At the WC level, CdCsP [P-6m2, #187] (remark: doubtful: the gap is so narrow that the bands may be inverted) shows an electron effective mass of 0.05 m0. At the PET-MAD-S 1.6 (machine-learned potential) level, Be2Nb [P6/mmm] shows a B_0 of 147 GPa. According to PBEsol, Mg2Ca4Sb3As [Cm, #8] (remark: without LO-TO splitting) has an ω_max(Γ) of 275 cm-1. As measured, Mn2BaSb2 (I4/mmm) has an ordered moment of 3.83 μB (tetragonal ThCr2Si2-type, single crystal, for Mn, 6 K, single-crystal neutron diffraction). According to PBEsol, Mn2BaSb2 [I4/mmm, #139] (remark: not the ground state) has a density of states N(E) averaged over approximately E_F ± 0.2 eV of 0.878 states/eV per atom, an electron spin polarization in an energy window around E_F of -39.74 % and a highest spin magnetic moment among all atomic sites of 3.452 μ_B. At the r2SCAN level, Cu3BaO4 [Cmmm, #65] (remark: doubtful: two programs disagree under PBEsol) shows a longest Cu–neighbour distance in the first coordination sphere of 1.937 Å. At the r2SCAN level, In2CuAgSe2S2 [P1, #1] shows a formation energy per atom of -0.58 eV per atom. At the vdW-DF3-opt1 level, HgZn3S2Te2 [R3m] shows a formation energy per atom of -0.44 eV per atom. At the PET-MAD-S 1.6 (machine-learned potential) level, AuCa2P [Fm-3m, #225] shows a mean atomic volume of 22.5 Å³ per atom. According to rev-vdW-DF2, ZrNa2Br6 [Fm-3m, #225] (remark: doubtful) has a direction-averaged hole mass m_h (harmonic mean) of 1.097 m0. At the LDA level, AlCoRuHf [F-43m, #216] shows a formation energy per atom of -0.69 eV per atom. According to PBEsol, In2Ag2MgLa [P-3m1, #164] has a basal-plane ρλ of 15.52 10⁻¹⁶ Ω m², a c-axis resistivity–mean free path product of 10.78 10⁻¹⁶ Ω m², a Hill-averaged Poisson ratio of 0.355, a speed of sound (longitudinal, polycrystalline) of 3.553 km/s, an aggregate shear-wave velocity V_S of 1.683 km/s and a θ_D from elastic constants of 198.2 K. At the HISS+SOC level, BiSc6As2Se3 [C2/m, #12] shows a mean atomic volume of 21.2 Å³ per atom.